First-principles data

We ran GGA-PBEsol on Mn2AuAl (Pmmm, no. 47) and found that its formation energy is -0.1 eV/atom.
We ran GGA-PBE on Cd3TeSSe (Cm, no. 8) and found that its formation energy is -0.6 eV/atom.
When a two-dimensional (2D) nanosheet of 3R-gallium monoselenide (1L) is calculated with MACE-MPA-0+D3(BJ) (machine-learned potential), the formation energy is -0.5 eV/atom.
When In3AlGa2As3Sb3 (P31m, no. 157) is calculated with GGA-PBE (remark: doubtful: it includes the strain energy of another functional's geometry), the formation energy is -0.1 eV/atom.
We ran r2SCAN meta-GGA on a two-dimensional (2D) nanosheet of ordered NbMo0.5W0.5Se4 and found that its formation energy is -0.8 eV/atom.
When Te5Se (P2, no. 3) is calculated with PBE+D3, the formation energy is 0.0 eV/atom.
We ran PET-MAD-S 1.6 (machine-learned potential) on In4As3N (P-43m) and found that its formation energy is -0.2 eV/atom.
We ran PET-OMAD-S+D3(BJ) (machine-learned potential) on YAgSe2 (P3m1, no. 156) and found that its formation energy is -1.2 eV/atom.
We ran PET-OMat-S (machine-learned potential) on ordered Hf0.5Ti0.5Ge0.5Si1.5 (C2, no. 5) and found that its formation energy is -0.5 eV/atom.
We ran PBE+D3(BJ) on In4As3P (P-43m) and found that its formation energy is -0.2 eV/atom.
When ordered GeS0.25Se0.75 (Pm, no. 6) is calculated with DFT-LDA, the formation energy is -0.3 eV/atom.
We ran MACE-MPA-0+D3(BJ) (machine-learned potential) on 2H delafossite copper indium oxide and found that its formation energy is -1.3 eV/atom.
When HfSiC2 (P3m1, no. 156) is calculated with r2SCAN meta-GGA, the formation energy is -0.2 eV/atom.
When beta-HGaO2 (Pmn21) is calculated with AM05 (remark: doubtful: it includes the strain energy of another functional's geometry), the formation energy is -1.5 eV/atom. In experiments on HGaO2 (Pnma), the formation enthalpy is -705.1 kJ/mol (powder, from solubility measurements and heat-capacity entropy).
We ran GGA-PBE on Ru2GaP (P21) (remark: doubtful: it includes the strain energy of another functional's geometry) and found that its formation energy is -0.4 eV/atom.
When Sb4S3SeTe2 (Pm) is calculated with PET-OMat-S+D3(BJ) (machine-learned potential), the formation energy is -0.2 eV/atom.
We ran r2SCAN meta-GGA on ZrMo2N3 (Cmc21) and found that its formation energy is -0.9 eV/atom.
When ordered In0.5Ga1.5O3 (R3, no. 146) is calculated with GGA-PBE, the formation energy is -1.7 eV/atom.
When Bi4Sb2Te9 (C2/m, no. 12) is calculated with PET-MAD-S 1.6+D3(BJ) (machine-learned potential), the formation energy is -0.2 eV/atom.
We ran GGA-PBEsol on Ba2Bi2O2Se3 (C2/m, no. 12) and found that its formation energy is -1.5 eV/atom.
When NbWMo (Cmcm, no. 63) is calculated with PET-OMat-S (machine-learned potential), the formation energy is -0.1 eV/atom.
When Mg3Zn2CdS3Se3 (Cm) is calculated with GGA-PBEsol, the formation energy is -1.0 eV/atom.
When ordered Sn0.25Ge0.75Se (Pm-3m, no. 221) is calculated with GGA-PBEsol, the formation energy is -0.3 eV/atom.
When ordered Ge1.5Si0.5HfN4 (C2, no. 5) is calculated with LAK (remark: doubtful: it includes the strain energy of another functional's geometry), the formation energy is -0.7 eV/atom.
When a two-dimensional (2D) nanosheet of MnGaAlSe4 (R3m, no. 160) (1L) is calculated with MACE-MPA-0 (machine-learned potential) (remark: doubtful: it includes the strain energy of another functional's geometry), the formation energy is -0.6 eV/atom.
When ordered Ga0.5Al0.5As (P3m1, no. 156) is calculated with SevenNet-l3i5+D3(BJ) (machine-learned potential), the formation energy is -0.4 eV/atom.
We ran optB88-vdW on a two-dimensional (2D) nanosheet of NbWS4 (Pm, no. 6) (1L) (remark: doubtful: it includes the strain energy of another functional's geometry) and found that its formation energy is -1.0 eV/atom.
When HfTaS2Te2 (P2/m) is calculated with PBE+D3(BJ), the formation energy is -1.0 eV/atom.
We ran GGA-PBE on LaPdGa3 (I-4m2, no. 119) (remark: doubtful: it includes the strain energy of another functional's geometry) and found that its formation energy is -0.7 eV/atom.
When Fe2P-type Pt2Ge is calculated with DFT-LDA (remark: doubtful: it includes the strain energy of another functional's geometry), the formation energy is -0.3 eV/atom.
We ran MACE-MPA-0 (machine-learned potential) on sodium bismuth disulfide (NaBiS2) (Fdd2, no. 43) and found that its formation energy is -0.7 eV/atom.
When ordered Ga0.6Al0.4Sb (Imm2, no. 44) is calculated with GGA-PBE, the formation energy is -0.2 eV/atom.